First-principles data

compound	symmetry	case	theory	result	experiment
artroeite (PbAlO2H2F3)	-	-	r2SCAN+rVV10	formation energy -2.47 eV per atom	-
ScAgTe2	R-3m, rhombohedral	temperature: 600, bands: hse06, doping: 19	Boltzmann transport at a constant relaxation time (r2SCAN's bands fitted to HSE06's, with spin-orbit coupling)	Seebeck coefficient with 10¹⁹ holes per cm³ at 600 K from the bands alone 218 μV/K; conductivity mass with 10¹⁹ holes per cm³ at 600 K 0.23 mₑ; complexity factor with 10¹⁹ holes per cm³ at 600 K 1.2; peak power factor with holes at 600 K for 10 fs 7.0 μW/(cm K²); peak power factor with holes at 600 K for 10 fs along the best axis 19.6 μW/(cm K²); ratio of the best axis's peak power factor with holes at 600 K to the worst axis's at that doping 1.6	-
ordered K1.5Na1.5As	P2_1/m, monoclinic	temperature: 300	r2SCAN+rVV10	lattice thermal conductivity in its best direction at 300 K by the Boltzmann equation in r2SCAN 0.84 W/(m K); lattice thermal conductivity in its worst direction at 300 K by the Boltzmann equation in r2SCAN 0.67 W/(m K); ratio of the best direction's lattice thermal conductivity to the worst's at 300 K by the Boltzmann equation in r2SCAN 1.26; mean lattice thermal conductivity with one isotope of each element at 300 K by the Boltzmann equation in r2SCAN 0.76 W/(m K); mean width of the phonons, as a share of their frequency, in r2SCAN with dispersion forces at 300 K 6.2 %; share of the lattice thermal conductivity that is tunnelling between modes in r2SCAN with dispersion forces at 300 K 36 %	-
Ga2BeTc	I4/mmm, tetragonal	-	r²SCAN	volume 12.9 Å³ per atom	-
BaCN2	R-3m, rhombohedral	-	r2SCAN+rVV10	net magnetic moment 0.00 μB per atom	-
northupite (Na3MgC2O6Cl)	-	-	HSE06	calculated least direct gap 6.05 eV	-
CdBrF	P4/nmm	-	r2SCAN+rVV10	formation energy -1.74 eV per atom	-
Nb2O4BrF	Cm, monoclinic	-	the Bethe-Salpeter equation (on r2SCAN's bands)	binding energy of the lowest singlet exciton by the Bethe-Salpeter equation 0.605 eV; height of the first bright exciton above the lowest singlet 0.000 meV; total oscillator strength of the first bright exciton 0.24 per nm³; best-polarised oscillator strength of the first bright exciton 0.7 per nm³; height of the lowest singlet exciton above the lowest triplet 14.2 meV	-
NaMgF3	Pnma	-	r2SCAN, of the electrons alone, at long wavelengths	birefringence 0.001; refractive index 1.380	size of the birefringence 0.003 (neighborite, at 589 nm), refractive index 1.364 (orthorhombic perovskite (neighborite), at 589 nm)
BaSb2O6	P-31m, trigonal	-	r²SCAN	mean electron effective mass 0.45 electron masses	-
CsBr2F	P4/mmm, tetragonal	-	r2SCAN+rVV10 with independent particles and HSE06's gap, at long wavelengths	long-wave birefringence by independent particles 0.765; long-wave refractive index by independent particles 1.85	-
α-ZrNCl	-	-	HSE06 with spin-orbit coupling	calculated band gap 2.92 eV	ZrNCl (R-3m): band gap 3.0 eV